Computed values

According to r²SCAN, PbTe (010) [P63/mmc] (slab thickness = 11.6 Å) has a specific surface energy of 0.3 J/m2.
At the r²SCAN level, Sc2In3Al2N7 [R3m] shows a heat of formation of -0.9 eV per atom.
According to PBE, Si2CGe [P3m1] has a DOS within ~0.4 eV of E_F of 0.223 states/eV per atom.
At the PBEsol level, the Ge_Al defect (next to 6 Al and 6 Ti) in AlNbTiC [P-6m2] (doped at 1 in 8, biaxially strained by +0.5% in the (0001) plane) shows a lattice constant a of 3.065 Å, a lattice parameter c of 13.67 Å, an average distance from the impurity site to the 12 nearest atoms of 2.940 Å and a ΔV_atom/V_atom of -0.640 %.
At the HSE06 level, 9R-ZnS (11-20) (slab thickness = 5.7 Å) shows an ionisation energy of 6.9 eV. In experiments on ZnS (phase not stated), the ionisation energy is 7.5 eV (photothreshold).
At the PBEsol level, the Va_Ru^0 defect (next to 2 Ge, 6 Ru and 5 Si) in Ru4GeSi3 [R3] (calculated in a cell of 32 atoms) shows a theoretical energy gap between occupied and unoccupied states of 0.000 eV.
According to PBEsol, CrB-type ScSi has a lattice constant a of 3.950 Å, a unit cell dimension b of 9.824 Å, a lattice parameter c of 3.638 Å, a density ρ of 3.436 g/cm^3, an average nearest-neighbour interatomic distance of 2.584 Å and a closest atom–atom distance of 2.425 Å. Measurements on it find a = 3.988, b = 9.882, c = 3.659 Å (powder, experimental cell quoted from ICSD 42946, on the paper's own axes) and a density of 3.36 g/cm³ (CrB type).
According to WC, Al2In2ScYN6 [Pm] (remark: doubtful: it includes the strain energy of another functional's geometry) has a ΔE_mix vs. P3m1 ScInAlN3 and P3m1 YInAlN3 of 9.760 meV per atom.
At the r²SCAN level, hexagonal LiIO3 shows a conduction-band effective mass of 0.90 m_0.
At the EAM (force field) level, AlAgCo [P3m1] shows a K_0 of 133 GPa.
At the PBEsol level, the Ag_Pt defect in PtPdTe2 [P21/m] (12.5% Ag doping) shows a lattice constant a of 6.882 Å, a unit cell dimension b of 3.992 Å, a lattice parameter c of 6.903 Å, an average distance from the impurity site to the 6 nearest atoms of 2.725 Å and a ΔV_atom/V_atom of 0.487 %.
At the PBE level, SnHfS4 (110) [Imma] (slab thickness = 10.2 Å) shows an electron affinity of 5.2 eV.